Computed values

DFT-PBE run on Sr3Si2As4 in C2/c finished: average volume per atom = 28 A^3/atom; vs lab value: volume 26.78 Å³/atom (diffraction)
DFT-PBE run on WCoP in Pnma finished: average volume per atom = 12 A^3/atom
DFT (r2SCAN) run on monoclinic cesium lutetium hafnium oxide CsLuHfO4 in P2/c finished: average volume per atom = 19 A^3/atom
r2SCAN+U run on orthorhombic cobalt iron aluminum oxide CoFe3Al2O8 in Imm2 finished: average volume per atom = 10 A^3/atom
DFT (r2SCAN) run on tetragonal Ti-Mn-Pd compound TiMnPd in P4/nmm finished: average volume per atom = 15 A^3/atom
DFT-PBE run on Rb2HgSe2 in Ibam finished: average volume per atom = 37 A^3/atom
r2SCAN+D4 run on monoclinic AuTeBr in P21/c finished: average volume per atom = 29 A^3/atom
DFT (r2SCAN) run on monoclinic Cs3Cd2As2F13 in C2/m finished: average volume per atom = 18 A^3/atom
DFT-PBE run on AgPO3 in R3 finished: average volume per atom = 24 A^3/atom; vs lab value: AgPO3 (P21/c): volume 13.24 Å³/atom (293 K, diffraction)
DFT (r2SCAN) run on Ta3Ni2C3 in I4/mmm finished: average volume per atom = 11 A^3/atom
r2SCAN+rVV10 run on monoclinic (Cl3)(AsF6) in P2/c finished: average volume per atom = 16 A^3/atom; vs lab value: (Cl3)(AsF6) (P21/c): volume 17.96 Å³/atom (130 K, diffraction)
DFT-PBE run on tetragonal barium magnesium arsenide BaMg2As2 in I4/mmm finished: average volume per atom = 26 A^3/atom
hybrid DFT (HSE06) run on orthorhombic Ba-Pt-Sn compound Ba2PtSn in Cmcm finished: average volume per atom = 34 A^3/atom
DFT (r2SCAN) run on RbLa3O4Br2 in P4/mmm finished: average volume per atom = 23 A^3/atom
r2SCAN+rVV10 run on hexagonal potassium sodium copper telluride KNa2Cu3Te3 in P63/mmc finished: average volume per atom = 25 A^3/atom
DFT-PBE run on hexagonal BN in P63/mmc finished: average volume per atom = 12 A^3/atom; vs lab value: BN (F-43m): volume 5.91 Å³/atom (diffraction)